First-principles data

Within PET-OMat-S (machine-learned potential), KBSe2 in Cm (at a pressure of 5 GPa) is found to have a V/N of 22.2 Å3/atom.

Experiment gives ZrN (Fm-3m) a volume of 11.99 Å³/atom (diffraction). Within PBE, B1 ZrN is found to have a V/N of 12.1 Å3/atom.

InGaSb2 in P3m1 (-2.4% biaxial strain in the (10-10) plane) was studied in MACE-MPA-0 (machine-learned potential), where its V/N equals 32.0 Å3/atom.

Na4SnO3 in Cc was studied in LDA, where its V/N equals 15.8 Å3/atom.

Within PBE, VMoGe4 in P21/m (-2% uniaxial strain along [100]) is found to have a V/N of 15.9 Å3/atom.

Measurements on Li2O (Fm-3m) find a volume of 8.19 Å³/atom (diffraction). Within SevenNet-0 (machine-learned potential), Li2O in Pn-3m is found to have a V/N of 12.6 Å3/atom.

Experimentally, CoFe (Pm-3m) has a volume of 11.66 Å³/atom (diffraction). CsCl-type CoFe was studied in r²SCAN+rVV10, where its V/N equals 11.3 Å3/atom.

Sr2CaZr2O7 in I4mm was studied in rigid-ion Morse (force field), where its V/N equals 14.9 Å3/atom.

As measured, CoSi2 (Fm-3m) at ambient pressure has a volume of 12.87 Å³/atom (diffraction). fluorite-type CoSi2 (at a pressure of 5 GPa) was studied in PBE, where its V/N equals 12.6 Å3/atom.

Within PBEsol, Ba3PbS4 in Pm-3m is found to have a V/N of 30.5 Å3/atom.

TaWSi4 in Cmmm was studied in PET-OMAD-S (machine-learned potential), where its V/N equals 13.9 Å3/atom.

Within PBE+D3(BJ), MoReSe4 in P-6m2 is found to have a V/N of 19.5 Å3/atom.

Within SCAN, ordered Si0.5Ge2.5N4 in Pm is found to have a V/N of 12.2 Å3/atom.

Experimentally, VO2 (P42/mnm) has a volume of 9.77 Å³/atom (diffraction). Within PBEsol, rutile VO2 in P42/mnm is found to have a V/N of 9.7 Å3/atom.

Within PBE, TiSiC2 in P3m1 (P3m1 order with 25% unlike pairs) is found to have a V/N of 11.8 Å3/atom.

Within LDA, In4O4SeS in P-6m2 (ε_biax = +0.5% in the (0001) plane) is found to have a V/N of 14.9 Å3/atom.

Within PET-MAD-S 1.6 (machine-learned potential), ordered In0.75Al0.25P in Amm2 (+1% [010] uniaxial strain) is found to have a V/N of 24.4 Å3/atom.

Within PET-OMat-S (machine-learned potential), Al6N5P in P3m1 is found to have a V/N of 11.9 Å3/atom.

Within PBE, Fe3Pt6Ni2Ag in C2/m is found to have a V/N of 14.3 Å3/atom.

Measurements on ZnSe (F-43m) find a volume of 22.76 Å³/atom (diffraction). 4H-ZnSe was studied in SevenNet-l3i5+D3(BJ) (machine-learned potential), where its V/N equals 22.8 Å3/atom.

As measured, PtAl2 (Fm-3m) has a volume of 17.20 Å³/atom (diffraction). Within LDA, PtAl2 in I4/mcm is found to have a V/N of 15.8 Å3/atom.

ordered Sn0.75Si0.25O2 in Immm (ordered variant in Imm2) was studied in rigid-ion Morse (force field), where its V/N equals 11.1 Å3/atom.

When TiFeO3 (R-3) is measured, the volume is 10.53 Å³/atom (diffraction). TiFeO3 in R3c was studied in LDA (remark: not the ground state), where its V/N equals 9.8 Å3/atom.

SrSnF4 in R-3m was studied in PBEsol, where its V/N equals 16.1 Å3/atom.

cubic double perovskite Ba2YTaO6 was studied in PBE, where its V/N equals 15.4 Å3/atom.

Pb6S3SeTe2 in C2/m (-1.6% [100] uniaxial strain) was studied in PBE, where its V/N equals 30.0 Å3/atom.

In experiments on Cu4O3 (I41/amd), the volume is 12.09 Å³/atom (diffraction). paramelaconite (Cu4O3) was studied in LDA, where its V/N equals 11.4 Å3/atom.

ordered W0.75Mo0.25STe in Pm was studied in PBE+D3(BJ), where its V/N equals 21.3 Å3/atom.

WMoS3Se in P3m1 (at 1 GPa) was studied in PBE+D3(BJ), where its V/N equals 17.6 Å3/atom.

In the lab, Cu2ZnSnSe4 (I-42m) shows a volume of 22.93 Å³/atom (diffraction). Within PBE, stannite Cu2ZnSnSe4 is found to have a V/N of 24.0 Å3/atom.

Ga2AlN3 in Cm (-1.5% [100] uniaxial strain) was studied in PET-MAD-S 1.6 (machine-learned potential), where its V/N equals 11.0 Å3/atom.

Within r²SCAN, Mo6InS8 in R-3 (-0.75% biaxial strain in the (0001) plane) is found to have a V/N of 18.4 Å3/atom.